Computed values

tetragonal Hf₂Cu₂AlSiAs₂ (space group P4̄m2, tetragonal) by HISS => volume 16 Å³/atom
trigonal AgGaSe₂ (space group P3m1, trigonal) by HSE06 => theoretical smallest direct gap 1.045 eV [lab value: AgGaSe2 (I-42d): band gap 1.8 eV]
tetragonal LuScCu₂O₂Se₂ (space group P4mm, tetragonal), -4.5% uniaxial strain along [110] by LDA+U => hole mass (harmonic mean over directions) 0.439 m_e, energy relative to the unstrained cell 16.45 meV/atom, uniaxial stress, positive in tension -8.084 GPa
tetragonal Hf₂AuAl (space group I4/mmm, tetragonal) by SCAN+rVV10 => formation energy -0.6 eV/atom
L12 AuCu₃ (space group Pm3̄m, cubic) by HSE06 => density of states within about 0.2 eV of the Fermi level 0.252 states/eV per atom, mean Fermi velocity 10.68 10⁵ m/s
monoclinic C₁₂H₁₄N₄O₂ (space group P2₁/c, monoclinic), at 4.5 GPa by HLE16 => electron effective mass 3.00 m_e
trigonal VMo₂Si₃C₆ (space group P3m1, trigonal), +3% uniaxial strain along [1-100], other dimensions held by SevenNet-0 (machine-learned potential) => energy relative to the unstrained cell 8.507 meV/atom, uniaxial stress, positive in tension 8.024 GPa
hexagonal ZrMn₆AlIn₃Sn₂ (space group P6̄m2, hexagonal), no spin by r2SCAN => density of states within about 0.4 eV of the Fermi level 1.315 states/eV per atom
TlSe-type TlInTe₂, -1% biaxial strain in the (100) plane by PET-OMat-S (machine-learned potential) => energy relative to the unstrained cell 0.692 meV/atom, mean in-plane stress, positive in tension -0.344 GPa
monoclinic C₉H₉ClO₃ (space group P2₁, monoclinic), at 1 GPa by r2SCAN (remark: doubtful) => electron effective mass 5.80 m_e
cubic Tl₂SnI₆ (space group Fm3̄m, cubic) by HSE06 => theoretical band gap 0.6 eV
rhombohedral Al₆N₅As (space group R3, rhombohedral), +0.5% biaxial strain in the (0001) plane by SevenNet-l3i5 (machine-learned potential) => volume 12 Å³/atom
orthorhombic ordered Mg₀.₄Zn₀.₆S₀.₄Se₀.₆ (space group Imm2, orthorhombic), +1% biaxial strain in the (010) plane by DD-r²SCANH+SOC => theoretical band gap 3.5 eV
CsNaMg2P2 (space group P4mm) by HSE06 => theoretical band gap 1.8 eV
LaDyCu2Si2 (space group P-3m1) by SevenNet-0 (machine-learned potential) => shear modulus (Hill average) 30.70 GPa, Young's modulus (Hill average) 82.36 GPa, elastic constant C11 147.3 GPa, elastic constant C12 75.14 GPa, elastic constant C13 69.58 GPa, elastic constant C33 89.19 GPa
hexagonal Nb₆FeSn₂ (space group P6̄2m, hexagonal) by r2SCAN => formation energy -0.1 eV/atom
trigonal ordered Cd₀.₃₇₅Hg₀.₆₂₅S₀.₅Se₀.₅ (space group P3m1, trigonal) by MACE-MPA-0 (machine-learned potential) => volume 29 Å³/atom
monoclinic Al₄B₂N₄AsP (space group Cm, monoclinic) by mBEEF => hole mass (harmonic mean over directions) 0.422 m_e
tetragonal CsAuBr₂ (space group P4/nmm, tetragonal) by r2SCAN => theoretical smallest direct gap 1.379 eV
tetragonal Sc₇BiO₄Se₈ (space group I4mm, tetragonal), on the lattice of Sc7BiO4S8 by r2SCAN (remark: doubtful: the average over energy may be far from the value at the Fermi level itself, and can even change the other way) => density of states within about 0.4 eV of the Fermi level 0.175 states/eV per atom
monoclinic ordered SnS₁.₅Te₀.₂₅Se₀.₂₅ (space group Pm, monoclinic) by PET-MAD-S 1.6 (machine-learned potential) (remark: doubtful: it includes the strain energy of another functional's geometry) => formation energy -0.3 eV/atom
orthorhombic InPbI₃ (space group Cmcm, orthorhombic) by r2SCAN => density 5.577 g/cm³, mean distance to the nearest neighbour 3.276 Å, lattice constant a 4.659 Å, lattice constant b 15.13 Å, lattice constant c 11.88 Å, mean distance from the In site to its 8 nearest neighbours 3.679 Å
tetragonal Sc₂CrIr₉ (space group P4/mmm, tetragonal) by PET-OMat-S (machine-learned potential) => formation energy -0.5 eV/atom
trigonal Ga₃Sc₅N₇P (space group P3m1, trigonal) by LAK => hole mass (harmonic mean over directions) 3.275 m_e
L12 Pd₃Pb by PET-OMat-S (machine-learned potential) => formation energy -0.3 eV/atom [lab value: formation enthalpy -0.3068 eV/atom (high-temperature direct synthesis calorimetry)]
orthorhombic La₃Pd₄Zn₄ (space group Immm, orthorhombic) by optB88-vdW (remark: doubtful: it includes the strain energy of another functional's geometry) => formation energy -0.7 eV/atom
orthorhombic LaInHgTe₃ (space group Cmcm, orthorhombic) by HSE06 => theoretical smallest direct gap 1.566 eV
orthorhombic CF₃I (space group Cmce, orthorhombic), at 0.5 GPa by LDA => electron effective mass 6.72 m_e
SnGe4S2Te3 (space group I4mm) by PBEsol => formation energy -0.1 eV/atom
Ga2TeSe (space group P-3m1), P-3m1 order with 17% unlike pairs by LDA => energy relative to the P63mc order -0.036 meV/atom
monoclinic LaWO₄ (space group C2/c, monoclinic), +1% biaxial strain in the (010) plane by SevenNet-0 (machine-learned potential) => volume 14 Å³/atom
tetragonal IrCoNi₄Al₆ (space group I4mm, tetragonal) by PET-OMat-S (machine-learned potential) (remark: without LO-TO splitting) => highest zone-center phonon 363 cm-1